Within HSE06@PBE, the (11-20) face of ordered CdSe0.5Te0.5 (space group R3m, No. 160) (t_film = 11.1 Å) is found to have a calculated band gap of 1.9 eV. zincblende cadmium telluride (space group F-43m, No. 216) was studied in PBEsol0, where its calculated band gap equals 2.0 eV. Measurements on it find a band gap of 1.5 eV (zinc blende). A 2D slab of ordered InSe0.5S0.5 (space group P3m1, No. 156) (N = 4 layers) was studied in HSE06@PBE, where its calculated band gap equals 1.3 eV. The (001) surface of rock-salt YN (space group Fm-3m) (17.2 Å film) was studied in SCAN, where its calculated band gap equals 0.6 eV. Measurements on bulk YN (Fm-3m) find a band gap of 1.5 eV. The (110) face of AlN (aluminum nitride) (space group F-43m, No. 216) (t_film = 6.2 Å) was studied in PBE0@PBE, where its calculated band gap equals 4.4 eV. Experiment gives bulk AlN (zincblende, F-43m) a band gap of 5.34 eV. Within HSEsol, diamond-cubic Ge (space group Fd-3m) (remark: doubtful: the result may owe much to the strain of another method's geometry) is found to have a calculated band gap of 0.2 eV. A 2D slab of Ga2BiSbTe6 was studied in PBE0@PBE, where its calculated band gap equals 1.9 eV. A 2D slab of monoclinic indium monoselenide (N = 4 layers) was studied in PBE+D3(BJ), where its calculated band gap equals 1.2 eV. Measurements on InSe (gamma, layered, R3m) find an optical gap of 1.9 eV (few layers, 2 layers, photoluminescence).